Ta₂Ti₃Ir (R-3m) by HISS → lowest zone-center optical phonon frequency (negative if imaginary) 101.0 cm-1
LiHSe (Cc), +1.6% uniaxial strain along [001] by PBEsol → lowest zone-center optical phonon frequency (negative if imaginary) 72.99 cm-1
KLiTl₂O₂ (Cm) by PBEsol → lowest zone-center optical phonon frequency (negative if imaginary) 51.19 cm-1, average high-frequency dielectric constant 5.074, directionally averaged long-wavelength refractive index 2.252
rhombohedral perovskite lanthanum aluminium oxide, -1.2% uniaxial strain along [1-100] by PBEsol → lowest zone-center optical phonon frequency (negative if imaginary) 48.43 cm-1, directionally averaged lattice thermal conductivity κ_L at 300 K 9.121 W/(m·K), κ_l,avg (300 K, no isotope scattering) 9.129 W/(m·K) [experimental value: unstrained LaAlO3 (R-3c): thermal conductivity 11.5 W/(m K) (295 K, dc heated bar)]